{"compound": "Hf₂ZnAl₃", "space_group": "P6₃/mmc", "system": "(21-30) face", "method": "r2SCAN", "E_surf [J/m²]": 1.87}
{"compound": "AlSiCN", "space_group": "P3m1", "system": "interstitial Mg", "method": "the study of a defect (r²SCAN, against HSE06's band edges)", "mid-gap defect formation energy in the most favourable chemical-potential limit [eV]": 5.22, "energy to form the interstitial from its elemental reservoir at a mid-gap Fermi level [eV]": 5.22}
{"compound": "Ca₁₆BiMo₁₅O₄₈", "space_group": "P1", "method": "r²SCAN+U", "formation energy per atom [eV atom⁻¹]": -2.60}
{"compound": "SrLaNiRuO₆", "space_group": "Pc", "method": "HSE06", "theoretical E_gap [eV]": 2.61}
{"compound": "Al₁₅Sn₈MoO₃₂", "space_group": "P1", "method": "r2SCAN", "remark": "the magnetic order is undecided", "maximum atomic magnetic moment μ_max [μ_B]": 0.63, "magnetization [T]": 0.01, "energetic preference for ferromagnetism over the lowest-lying alternative ordering [meV per magnetic atom]": 0.0}
{"compound": "Pd₇In", "space_group": "Fm-3m", "system": "(111) face", "method": "r2SCAN", "remark": "on the Pd side of (111), next to Pd", "r2SCAN H₂S* dissociation barrier [eV]": 0.08, "energy of the H₂S dissociation transition state with the r2SCAN functional [eV]": -0.722, "adsorption energy ΔE_ads of H₂S dissociated into neighboring fragments, calculated with r2SCAN [eV]": -1.69}
{"compound": "Al4SnO7", "space_group": "Pmn21", "system": "interstitial Fe", "method": "r²SCAN, against HSE06's band edges", "donor level below the CBM [eV]": 1.18, "energy separation between the deepest defect level and the nearest band edge [eV]": 2.29}
{"compound": "Zr₂TiC₃", "space_group": "P-3m1", "system": "(10-12) face", "method": "r2SCAN", "molecular NH₃ adsorption energy (DFT, r2SCAN) [eV]": -0.85}
{"compound": "YMgAl", "space_group": "P-62m", "method": "r2SCAN", "minimum anti-site pair energy [eV]": 0.41}
{"compound": "MgIn₃", "space_group": "Pm-3m", "method": "r2SCAN", "formation energy per atom [eV atom⁻¹]": -0.07}
{"compound": "In2SbAs", "space_group": "P-4m2", "expt.": "InAs0.50Sb0.50 (alloy, zinc blende, F-43m): band gap = 0.11 eV (film, 5 K, magneto-infrared transmission)", "method": "r2SCAN", "theoretical E_gap [eV]": 0.00}
{"compound": "InGa₂P₃", "space_group": "Cc", "method": "HSE06", "theoretical E_gap [eV]": 2.18}
{"compound": "In₂Te₂Se", "space_group": "Cc", "method": "the study of doping limits (r²SCAN+rVV10, against HSE06's band edges)", "n-type doping limit below the CBM [eV]": -0.13, "p-type Fermi-level pinning energy above the valence-band maximum [eV]": 0.26}
{"compound": "LiTi4N4", "space_group": "I4/m", "system": "(100) surface", "method": "r2SCAN", "E_surf [J/m²]": 1.56}
{"compound": "CaZrN₂", "space_group": "R-3m", "system": "V_N (q = 0) center", "method": "r²SCAN with the RPA's correction", "RPA-corrected nitrogen vacancy formation energy [eV]": 3.17}
{"compound": "Zr₄GaC₃", "space_group": "P6₃/mmc", "method": "r2SCAN", "net magnetization [μB per atom]": 0.00}